PET-OMAD-S (machine-learned potential) predicts that Ti₂NI (space group P6̄m2) (remark: without LO-TO splitting) has a highest-frequency Γ mode without LO–TO splitting of 414 cm⁻¹.
PBEsol predicts that MnFe₃Pt₂Pd₂ (space group Pmmm) (uniaxial strain ∥ [100]: -2.4%) has a distance from Mn to its farthest first-shell neighbor of 2.722 angstrom.
vdW-DF gives a nanosheet of Hf₂TiS₆ (+0.5% in-plane biaxial strain) an electron affinity χ of 5.7 eV.
HSE06@PBE gives InGa2AlO6 (space group Cm) (at 9 GPa) a calculated direct gap Eg,dir of 4.127 eV.
SevenNet-l3i5 (machine-learned potential) gives Ag₃Al (space group Fm3̄m) a V/N of 17 Å^3/atom.
PBE gives CoNiGeSi (space group Pmm2) a cell length b of 3.248 angstrom, a lattice parameter c of 4.823 angstrom, a density ρ of 7.373 g/cc and a ⟨dNN⟩ of 2.371 angstrom.
PBE predicts that titanium monoselenide (space group P6₃/mmc) (keeping the TiTe lattice) has a density of states within about 0.2 eV of the Fermi energy of 1.002 states/eV per atom.
rVV10 predicts that GaB₃N₂P₂ (space group Pmm2) has an effective mass of electrons of 0.51 m_0.
BLYP gives HfWN2 (space group P-3m1) (remark: doubtful: it includes the strain energy of another functional's geometry) a formation energy of -0.7 eV/atom.
mBJ predicts that Ag2TaNbO6 (space group R3) has a calculated band gap Eg of 1.8 eV.
PBEsol predicts that Ba₂LaAsO₆ (space group Fm3̄m) (remark: doubtful) has a hole effective mass (harmonic mean over directions) of 1.564 m_0.
MACE-MPA-0 (machine-learned potential) predicts that ordered PbS₀.₅Se₀.₅ (space group P2₁/m) (uniaxial strain ∥ [001]: +1.2%) has a V/N of 29 Å^3/atom.
r2SCAN predicts that SnSi₄CGe₄ (space group R3m) (at 4 gigapascals) has a density of states within about 0.2 eV of the Fermi energy of 0.116 states/eV per atom.
GFN1-xTB (tight binding) predicts that ordered Si₀.₅Ge₀.₅ (space group R3̄m) ((0001) in-plane biaxial strain of -1%) has an E(ε) − E(0) of 2.393 meV per atom and a mean biaxial stress (tension positive) of -1.614 GPa.
rSCAN gives HfNbGe₂Si₂ (space group C2) (remark: doubtful: it includes the strain energy of another functional's geometry) a formation energy of -0.4 eV/atom.
GLLB-SC predicts that ordered PbZnSe₀.₅S₀.₅Te (space group P3m1) has an effective mass of electrons of 0.36 m_0.
PBE predicts that a nanosheet of Hf₂ZrS₄Se₂ (+3.2% uniaxial strain along the shortest lattice vector, other dimensions fixed) has an IP of 6.2 eV.
SevenNet-0 (machine-learned potential) predicts that a nanosheet of WReS₄ (+2% in-plane biaxial strain) has an E(ε) − E(0) of 10.03 meV per atom and a mean in-plane 2D stress (positive = tensile) of 2.613 N/m.
PBEsol predicts that Al₂TaSbO₈ (space group Cm) has a Hill-averaged shear modulus GH of 77.92 GPa, a Hill Young's modulus EH of 204.5 GPa, a Poisson's ratio (Voigt–Reuss–Hill average) of 0.312, an aggregate compressional wave velocity VP of 7.090 km s⁻¹ and a polycrystalline shear wave velocity of 3.706 km s⁻¹.
PET-OMat-S (machine-learned potential) gives InGaGe (space group P6₃/mmc) (remark: doubtful: it relaxed to a cell whose proportions differ from the given one's by over 8%) a V/N of 25 Å^3/atom.
PET-OMat-S (machine-learned potential) predicts that Al₃PAs₂ (space group I4̄m2) (uniaxial strain ∥ [100]: -0.75%) has a V/N of 23 Å^3/atom.
PBE gives barium dititanate (space group C2/m) ((001) in-plane biaxial strain of -1.5%) a distance from O to its farthest first-shell neighbor of 2.217 angstrom and a relative change in the (001) interplanar spacing of 2.263 %.
r2SCAN+rVV10 gives SnReSe4 (space group P2/m) (at 0.5 GPa) a total magnetic moment per atom of 0.1 μB/atom.
r2SCAN gives TaNbN (space group Cm) (uniaxial [100] strain of +1.6%, laterally clamped) a ⟨dNN⟩ of 2.161 angstrom, a d_min(Ta–first shell) of 2.151 angstrom and a distance from Ta to its farthest first-shell neighbor of 2.180 angstrom.
PBE gives ordered SrHf₀.₅Ti₀.₅O₃ (space group Amm2) ((001) in-plane biaxial strain of -1%) an E(ε) − E(0) of 2.796 meV per atom and a mean biaxial stress (tension positive) of -3.165 GPa.
PBE gives Hf₂ZrNbO₈ (space group P4̄m2) (uniaxial strain ∥ [110]: -1.5%) a V/N of 11 Å^3/atom.
LDA gives Sn4S5Se3 (space group Cm) (remark: doubtful: it includes the strain energy of another functional's geometry) a formation energy of -0.4 eV/atom.
LDA predicts that CuSnO₂ (space group P4mm) (remark: doubtful: it includes the strain energy of another functional's geometry) has a formation energy of -1.0 eV/atom.
AM05 gives MoFeGa (space group I4mm) (+3.6% uniaxial strain along [001]) (remark: doubtful) a V/N of 13 Å^3/atom.
PBE gives BaPbZr₂O₆ (space group Pmm2) (uniaxial strain ∥ [100]: -3.6%) a V/N of 15 Å^3/atom.
HSE06 predicts that a nanosheet of SnZnSSe (+2% in-plane uniaxial strain perpendicular to the shortest lattice vector, other dimensions fixed) (remark: doubtful) has an electron affinity χ of 4.5 eV.
As measured, unstrained HfTaC2 (alloy, Fm-3m) has a Young's modulus of 549 GPa (95.7% dense). SevenNet-l3i5 (machine-learned potential) predicts that HfTaC₂ (space group P4/mmm) (keeping the TiTaC₂ lattice) has a Hill-averaged shear modulus GH of 211.6 GPa, a Hill Young's modulus EH of 543.0 GPa, a C11 of 673.6 GPa, a C12 of 382.1 GPa, a C13 of 187.0 GPa and a C33 of 899.2 GPa.